First-principles data

With optB88-vdW, we obtain for Co in Fm-3m, #225 a D(E) averaged from about 0.4 eV below to about 0.4 eV above EF of 1.196 states/eV per atom, a spin polarization P close to the Fermi level of -59.16 %, a maximum local spin moment of 1.608 μB, a Drude ħω_p (rms average over x, y and z) of 7.441 eV and a mean ρ0 × λ over crystal directions of 4.471 10⁻¹⁶ Ω m². When Co (P63/mmc) is measured, the plasma energy is 3.97 eV (Drude fit by eye to infrared optical constants) and the product of resistivity and mean free path is 12.2 10⁻¹⁶ Ω m² (film, by Fuchs' model, Fuchs-Sondheimer fit of resistivity against thickness). When Co (cubic close-packed (fcc), nanocrystalline, Fm-3m) is measured, the ordered moment is 1.8 μB (film, 21.6 nm, for Co, 300 K, SQUID magnetometry).

Calculations on As substituting for Se (site 1 of 3) in SnPtSSe3 in P3m1 (1 in 12) with PBE+rVV10L yield a D(E) averaged from about 0.4 eV below to about 0.4 eV above EF of 0.257 states/eV per atom.

Calculations on Se_{P} in WC-type MoP (5.56% Se-doped, under -0.8% (0001) epitaxial strain) with GGA-PBEsol yield a D(E) averaged from about 0.4 eV below to about 0.4 eV above EF of 0.380 states/eV per atom.

With GGA-PBE, we obtain for VTaO4 in Cmmm a D(E) averaged from about 0.4 eV below to about 0.4 eV above EF of 0.486 states/eV per atom, a spin polarization P close to the Fermi level of 91.65 % and a maximum local spin moment of 1.755 μB.

With GGA-PBE, we obtain for V_{Y}⁰ in BiY2O2 in I4/mmm, #139 (25-atom supercell) a D(E) averaged from about 0.4 eV below to about 0.4 eV above EF of 0.257 states/eV per atom.

With GGA-PBEsol, we obtain for Zn_{Fe} in NiPtCoFe in P2/m, #10 (Zn doping level: 25%) a D(E) averaged from about 0.4 eV below to about 0.4 eV above EF of 0.988 states/eV per atom, a spin polarization P close to the Fermi level of -46.08 %, a net magnetic moment of the simulation cell (spin only) of 17.97 μB and a maximum local spin moment of 2.831 μB.

Calculations on a neutral Si-on-Co antisite (site 2 of 2) in Co3NiSi8 in Cmmm (24-atom cell) with GGA-PBE yield a D(E) averaged from about 0.4 eV below to about 0.4 eV above EF of 0.247 states/eV per atom.

With optB88-vdW, we obtain for Sc_{Hf} (site 1 of 2) in Nb2Hf3C5 in R-3m, #166 (Sc doping level: 11.1%) a D(E) averaged from about 0.4 eV below to about 0.4 eV above EF of 0.280 states/eV per atom.

With PW91, we obtain for NbGa3 in Fmmm a D(E) averaged from about 0.4 eV below to about 0.4 eV above EF of 0.211 states/eV per atom.

Calculations on NbTaS3Se in P3m1, #156 with GGA-PBE (remark: doubtful) yield a D(E) averaged from about 0.4 eV below to about 0.4 eV above EF of 0.646 states/eV per atom.

Calculations on Sb_{Sn} in a sheet of SnHfS2Se2 (Sb doping level: 25%) with rev-vdW-DF2 yield a D(E) averaged from about 0.4 eV below to about 0.4 eV above EF of 0.177 states/eV per atom.

Calculations on Ta6GeSi in Pm-3 with GGA-PBEsol yield a D(E) averaged from about 0.4 eV below to about 0.4 eV above EF of 0.937 states/eV per atom.

Calculations on Al_{Si} in NiPdGeSi in Pmn21, #31 (site fraction 1/8) with GGA-PBE yield a D(E) averaged from about 0.4 eV below to about 0.4 eV above EF of 0.307 states/eV per atom.

With r2SCAN meta-GGA, we obtain for Mg_{Ti} in NbTiGe4 in C2, #5 (site fraction 1/5) a D(E) averaged from about 0.4 eV below to about 0.4 eV above EF of 0.434 states/eV per atom.

With r2SCAN meta-GGA, we obtain for V_{C}⁰ in MoTiC2 in R-3m, #166 (28-atom supercell) a D(E) averaged from about 0.4 eV below to about 0.4 eV above EF of 0.356 states/eV per atom.

Calculations on Ag_{Mo} in MoWNb in P3m1, #156 (Ag doping level: 25%) with r2SCAN meta-GGA yield a D(E) averaged from about 0.4 eV below to about 0.4 eV above EF of 0.690 states/eV per atom.

With PBE+D3(BJ), we obtain for V_{Zr}⁰ (next to 6 S) in ZrSSe in P-6m2, #187 (24-atom supercell) a D(E) averaged from about 0.4 eV below to about 0.4 eV above EF of 0.376 states/eV per atom.

With PBE+D3(BJ), we obtain for AgSe in F-43m, #216 a D(E) averaged from about 0.4 eV below to about 0.4 eV above EF of 0.822 states/eV per atom.

With GGA-PBEsol, we obtain for C15 Ni2Hf a D(E) averaged from about 0.4 eV below to about 0.4 eV above EF of 0.743 states/eV per atom.

Calculations on Heusler MnNi2Sb in Fm-3m with r2SCAN meta-GGA yield a D(E) averaged from about 0.4 eV below to about 0.4 eV above EF of 0.477 states/eV per atom, a spin polarization P close to the Fermi level of -12.07 % and a maximum local spin moment of 3.809 μB.

With WC, we obtain for Sn2Si2CGe3 in R3m, #160 a D(E) averaged from about 0.4 eV below to about 0.4 eV above EF of 0.103 states/eV per atom.

Calculations on Au_{Ni} (next to 8 Ni and 4 Pt) in Ni6PtFe in P4/mmm, #123 (Au doping level: 16.7%) with DFT-LDA yield a D(E) averaged from about 0.4 eV below to about 0.4 eV above EF of 1.186 states/eV per atom, a spin polarization P close to the Fermi level of -37.02 %, a net magnetic moment of the simulation cell (spin only) of 5.762 μB and a maximum local spin moment of 2.741 μB.

With r2SCAN meta-GGA, we obtain for IrTiO4 in Cmmm, #65 a D(E) averaged from about 0.4 eV below to about 0.4 eV above EF of 0.349 states/eV per atom.

With PBEsol+D3(BJ), we obtain for O substituting for N (site 1 of 5) in Ga5AlN5P in P3m1 (6.67% O) a D(E) averaged from about 0.4 eV below to about 0.4 eV above EF of 0.105 states/eV per atom.